- AgCu2AuSn2 [I4mm]: PET-OMat-S (machine-learned potential) volume 18.7 Å³/atom
- PbGe2Te3 [Immm]: vdW-DF-cx volume 29.4 Å³/atom
- HfPtSi [Pnma]: DFT (PBEsol) volume 15.7 Å³/atom; vs observed: volume 15.91 Å³/atom (diffraction)
- wurtzite AlSb [P6_3mc]: rev-vdW-DF2 volume 29.8 Å³/atom; vs observed: AlSb (F-43m): volume 28.86 Å³/atom (diffraction)
- InCu7O4 [R-3m], at 4 GPa: DFT (PBE) volume 13.7 Å³/atom
- ScInGa2O6 [Cm]: MACE-MPA-0 (machine-learned potential) volume 12.4 Å³/atom
- BiSbSTe2 [R3m], -2% (0001) biaxial strain: PET-MAD-S 1.6+D3(BJ) (machine-learned potential) volume 29.9 Å³/atom
- ThNi2H2 [P6/mmm]: DFT-LDA volume 10.8 Å³/atom; vs observed: volume 10.25 Å³/atom (diffraction)
- LiMnF3 [R-3], -1% (11-20) biaxial strain: r2SCAN meta-GGA volume 10.8 Å³/atom
- Ga5BiAl2O12 [R3]: GFN1-xTB (tight binding) volume 11.1 Å³/atom
- Cd4HgS5 [I-4m2]: PET-OMat-S (machine-learned potential) volume 26.3 Å³/atom
- BaSrF2Cl2 [Imma], -0.5% uniaxial strain along [010]: PET-MAD-S 1.6 (machine-learned potential) volume 21.7 Å³/atom
- AsInP2 [Cm]: PET-OMat-S (machine-learned potential) volume 22.6 Å³/atom
- SnZn2SeTe2 [Cm]: DFT (PBEsol) volume 29.2 Å³/atom
- ScYN2 [P3m1]: PET-MAD-S 1.6 (machine-learned potential) volume 13.0 Å³/atom
- Ti8Si5Ge3 [Pm], +2% strain applied along the [010] axis: DFT (PBEsol) volume 15.3 Å³/atom
- h-WO3 [P6/mmm]: DFT (PBE) volume 15.3 Å³/atom; vs observed: volume 14.99 Å³/atom (diffraction)
- SnGeSeTe [P4/mmm]: PET-OMat-S (machine-learned potential) volume 27.9 Å³/atom
- trigonal Mg3Sb2: PW91 volume 27.0 Å³/atom; vs observed: volume 26.18 Å³/atom (diffraction)
- Sc6CoTe2 [P-62m], -1.5% strain applied along the [0001] axis: PET-MAD-S 1.6 (machine-learned potential) volume 21.5 Å³/atom
- SnWO5 [Pmc21], +1% biaxial strain in the (100) plane: DFT (PBEsol) volume 16.8 Å³/atom
- NbMoO5 [Amm2], -2.25% (001) biaxial strain: DFT (PBEsol) volume 13.1 Å³/atom
- ZrSnO4 [P-3m1]: PET-OMat-S+D3(BJ) (machine-learned potential) volume 13.8 Å³/atom
- CdHgSSe [R3m]: DFT (PBE) volume 28.3 Å³/atom